Compound & Space group & System & measured & Functional & Remark & Result \\
\hline
VW$_2$C$_2$N & #38 & - & - & PBEsol & - & softest optical mode frequency at q = 0 (negative if unstable) 206.6 1/cm; electron-phonon coupling strength λ 0.102; electronic mean free path ℓ at 300 K 25.86 nm \\
Tc2As3P5 & P1 & on the lattice of Mn2As3P5 & - & r2SCAN & - & softest optical mode frequency at q = 0 (negative if unstable) 122.9 1/cm \\
LaAlIn2O6 & R-3 & - & - & PBEsol & without LO-TO splitting & highest-frequency Γ mode without LO–TO splitting 594 1/cm \\
cadmium metatantalate & #12 & - & - & r2SCAN & - & calculated minimum vertical band gap 4.377 eV \\
Si3C & C2/m & - & - & Tersoff (force field) & - & volume per atom 14.5 Å3/atom \\
Y$_4$C$_3$ & #220 & - & - & SevenNet-l3i5 (machine-learned potential) & - & polycrystalline longitudinal sound velocity 5.205 km/s; aggregate shear-wave velocity V$_S$ 2.541 km/s; θ$_D$ from elastic constants 329.3 K \\
GaAl$_3$PAs$_3$ & #8 & - & - & r2SCAN & - & unit-cell parameter a 13.19 Å; cell parameter along the b axis 3.978 Å; cell length c 6.887 Å; mass density 3.794 g/cm^3; average nearest-neighbor distance ⟨d$_{NN}$⟩ 2.415 Å; ∠(a, c) of the conventional cell 100.1 degrees \\
Mg6La4CuAg & Fmm2 & - & - & HSE06 & - & bulk elastic modulus 36 GPa \\
LiBa$_4$CuC$_2$O$_{10}$ & #121 & uniaxial ε_[100] = +1.5%, ε$_⊥$ = 0 & - & PBEsol & without LO-TO splitting & highest-frequency Γ mode without LO–TO splitting 1438 1/cm \\
cubic hafnium(IV) nitride & #220 & -1.5% uniaxial deformation along [110] & unstrained Hf3N4 (cubic (c-Hf3N4), I-43d): band gap = 1.8 eV & HSE06 & - & calculated energy band gap 1.92 eV \\
Cu2ZnSnSe4 & P-42m & - & Cu2ZnSnSe4 (I-4): formation enthalpy = -392 kJ/mol (calorimetry of direct synthesis from the elements) & HSE06 & - & ΔH$_f$ -0.52 eV atom⁻¹ \\
ZnAt$_2$ & #164 & - & - & LDA (VWN) & - & electron effective mass m* 0.10 m₀ \\
Sb$_4$Se$_4$BrCl$_3$ & #156 & -1.2% uniaxial deformation along [1-100] & - & PBEsol+D3(BJ) & - & calculated minimum vertical band gap 0.879 eV \\
LiSc$_2$NbO$_6$ & #146 & - & - & MACE-MPA-0 (machine-learned potential) & - & ΔH$_f$ -3.14 eV atom⁻¹ \\
BeHg6Te7 & R3m & - & - & r2SCAN & - & volume per atom 33.7 Å3/atom \\
InGa$_2$AlSb$_4$ & #38 & - & - & PBEsol & - & ΔH$_f$ -0.09 eV atom⁻¹ \\
WHfO$_4$ & #44 & - & - & PBEsol & - & volume per atom 19.6 Å3/atom \\
ZrPtGa & #194 & - & - & BEEF-vdW & without LO-TO splitting & highest-frequency Γ mode without LO–TO splitting 250 1/cm \\
Zr$_2$N$_2$Te & #194 & at a pressure of 10 GPa & - & revTPSS & - & calculated energy band gap 0.00 eV \\
Cs$_2$CaI$_4$ & #139 & under biaxial strain of +1.6% in the (001) plane & - & r2SCAN & - & volume per atom 53.0 Å3/atom \\
scandium oxide & #194 & - & Sc2O3 (Ia-3): highest zone-centre phonon = 669 cm⁻¹ (powder, Raman) & MACE-MPA-0 (machine-learned potential) & without LO-TO splitting & highest-frequency Γ mode without LO–TO splitting 622 1/cm \\
Al$_2$SiGeP$_2$ & #8 & - & - & LDA & - & volume per atom 20.6 Å3/atom \\
LaYCu$_2$Ga$_6$ & #38 & - & - & r2SCAN & - & volume per atom 18.3 Å3/atom \\
Rb2LiMoF6 & Fm-3m & - & - & HSE06 & - & ΔH$_f$ -2.84 eV atom⁻¹ \\
zirconia & #137 & +1% uniaxial deformation along [001] & - & MS-B86bl & - & strain energy per atom 0.641 meV atom⁻¹; uniaxial tensile stress (negative in compression) 2.242 GPa \\
YRu$_2$P$_2$ & #139 & in the ScRu$_2$P$_2$ lattice & - & r²SCAN-L & - & average DOS within approximately ±0.2 eV of the Fermi level 0.367 states/eV per atom \\
Y$_2$ZnIn & #38 & - & - & rev-vdW-DF2 & - & calculated energy band gap 0.00 eV \\
SnZnS2 & P63mc & - & - & optB88-vdW & - & calculated minimum vertical band gap 1.435 eV \\
SnSi$_6$C & #156 & - & - & PET-OMat-S (machine-learned potential) & - & volume per atom 19.4 Å3/atom \\
InGaAlAs$_3$ & #20 & - & - & LDA & - & electron effective mass m* 0.04 m₀ \\
PdCu5 & P-62m & - & - & WC & - & calculated energy band gap 0.00 eV \\
Na$_2$Hf$_3$ZrN$_6$ & #8 & - & - & SOGGA & doubtful: it includes the strain energy of another functional's geometry & alloy formation enthalpy from the P-3m1 parent compounds NaHf$_2$N$_3$ and NaZr$_2$N$_3$ 0.983 meV atom⁻¹ \\